Computed values

Within r2SCAN meta-GGA, Sr<sub>2</sub>Zn<sub>3</sub>CdGe<sub>2</sub>Si<sub>2</sub> in C2 (remark: doubtful: the cell and its end members may not have kept one structure) is found to have an enthalpy of mixing ΔH<sub>mix</sub> from the I4mm end members SrZn<sub>2</sub>GeSi and SrCd<sub>2</sub>GeSi of 13.39 meV atom⁻¹.

In experiments on InGa3N4 (alloy, P63mc), the band gap is 2.55 eV (film, 105 nm, 295 K, optical transmission). InGa3N4 in P-43m (+2% uniaxial strain along [110], other dimensions held) was studied in HSE06 hybrid DFT, where its calculated bandgap equals 1.98 eV.

TiW<sub>3</sub>B<sub>4</sub> in Pmm2 was studied in GGA-PBEsol, where its calculated bandgap equals 0.00 eV.

Within r2SCAN meta-GGA, Zr5Hg in P4/mmm is found to have an E<sub>f</sub> of -0.08 eV/atom.